Simulation summary

orthorhombic CoFe2MnNi in No. 42, +1% axial strain in the [010] direction by PET-OMat-S (machine-learned potential) => V/N 11.2 Å3/atom
monoclinic Bi3Cd4O14Sb in No. 12 by SevenNet-l3i5 (machine-learned potential) => V/N 14.1 Å3/atom
hexagonal Al2CIn in No. 194 by MACE-MPA-0 (machine-learned potential) => V/N 15.2 Å3/atom
tetragonal CoRuTa2 in No. 123, at 12 gigapascals by PBEsol => V/N 14.1 Å3/atom
In3AlNSb3 in P3m1 by WC => V/N 28.5 Å3/atom
Cu2Mo2O7 in P-1 by PBE0-1/3 => V/N 13.1 Å3/atom
B1 OZn by PBEsol+D3(BJ) => V/N 9.5 Å3/atom; vs experimental value: OZn (P63mc): volume 11.90 Å³/atom (293 K, diffraction)
cubic Be6CdHgSe8 in No. 216 by HSE06 => V/N 19.8 Å3/atom
θ-Al2Cu in I4/mcm, +2.4% biaxial strain in the (100) plane by r2SCAN+D3(BJ) => V/N 14.5 Å3/atom; vs experimental value: unstrained Al2Cu (I4/mcm): volume 14.96 Å³/atom (diffraction)
hexagonal HfN in No. 194 by HISS => V/N 11.5 Å3/atom; vs experimental value: HfN (Fm-3m): volume 11.53 Å³/atom (diffraction)
tetragonal Lu3N5O2Ta2 in No. 139 by PBEsol => V/N 12.9 Å3/atom
orthorhombic Fe3Ni7PdPt in No. 69, Fmmm ordered phase, 80% dissimilar pairs by PET-OMat-S (machine-learned potential) => V/N 11.9 Å3/atom
trigonal As6BiK3Se12 in No. 147, -1% axial strain in the [1-100] direction by r2SCAN => V/N 29.9 Å3/atom
tetragonal Al2Ga2InP5 in No. 119, (001)-plane biaxial strain: -1.5% by PBEsol => V/N 20.9 Å3/atom
monoclinic As3BiSe6 in No. 11, (001)-plane biaxial strain: +0.75% by PBEsol => V/N 24.8 Å3/atom
monoclinic Al2Ge2O7 in No. 12, at 9 gigapascals by PBEsol => V/N 10.3 Å3/atom; vs experimental value: Al2Ge2O7 (C2/c) at ambient pressure: volume 11.39 Å³/atom (diffraction)